Calculated properties

Crystal  Space group  Case  Theory  Remark  net spin moment [Bohr magnetons per atom]  expt.
TiCdH3F3  Pmmm  -2.4% [010] uniaxial strain  DFT-PBEsol  -  0.05  -
V2Na2K2O7  P63/mmc  -  DFT-r2SCAN  -  0.00  -
C14 Laves phase Fe2Nb  -  ε_biax = -1.5% in the (0001) plane  DFT-PBEsol  doubtful  0.15  -
MnFeB8  P2/m  +2.25% shear strain between [100] and [010]  DFT (LDA)  -  0.04  -
Co2Rh  C2/m  -  DFT (LDA)  -  1.03  -
FeCr2O4  Fd-3m  -2% biaxial strain in the (001) plane  r2SCAN+rVV10  -  0.29  unstrained FeCr2O4 (Fd-3m): saturation moment per atom = 0.1143 μB (powder)
Ni3Pt3Fe2  P4mm  ε_biax = +1% in the (001) plane  DFT-PBE  -  1.16  -
Ni2CrTiB2  P-62m  -  DFT-PBE  -  0.16  -